First-principles data

Within vdW-DF-cx, orthorhombic PrScO3 (remark: 4f levels left out) is found to have a calculated E_gap of 4.34 eV. In the lab, it shows a band gap of 4.74 eV.

alpha-quartz GeO2 (P3121) was studied in B3LYP, where its calculated E_gap equals 5.51 eV. When it is measured, the band gap is 6.6 eV (hexagonal, quartz type).

B3 BeTe was studied in vdW-DF-cx, where its calculated E_gap equals 1.94 eV. In the lab, it shows a band gap of 2.7 eV (zincblende).

Within AM05, HgIn2Se4 (I-4) is found to have a calculated E_gap of 0.65 eV. In experiments on it, the band gap is 1.45 eV.

monoclinic CsSbSe2 (P21/c) (after r2SCAN+rVV10 structural relaxation) was studied in HSE06 with spin-orbit coupling, where its calculated E_gap equals 1.89 eV.

Within r2SCAN0, orthorhombic SbSeI (Pnma) is found to have a calculated E_gap of 2.89 eV. Experiment gives it a band gap of 1.66 eV (indirect).

Within r2SCAN0, triclinic AgPd(IO3)3 (P-1) is found to have a calculated E_gap of 4.54 eV.

grossite CaAl4O7 was studied in HSE06, where its calculated E_gap equals 5.82 eV.

Within DD-r2SCANH, HoCoO3 (Pnma) (on the r2SCAN+U structure) (remark: 4f levels left out) is found to have a calculated E_gap of 2.82 eV.

Within HSE06+D3, Dy3Ga5O12 garnet (remark: 4f levels left out) is found to have a calculated E_gap of 5.45 eV.

Within DD-r2SCANH, rock salt PbS (after r2SCAN+rVV10 structural relaxation) (remark: without spin–orbit coupling, which may invert its bands) is found to have a calculated E_gap of 0.86 eV. As measured, it has a band gap of 0.41 eV (powder, diffuse reflectance).

orthorhombic KFeO2 (Pbca) was studied in r2SCAN0, where its calculated E_gap equals 6.08 eV.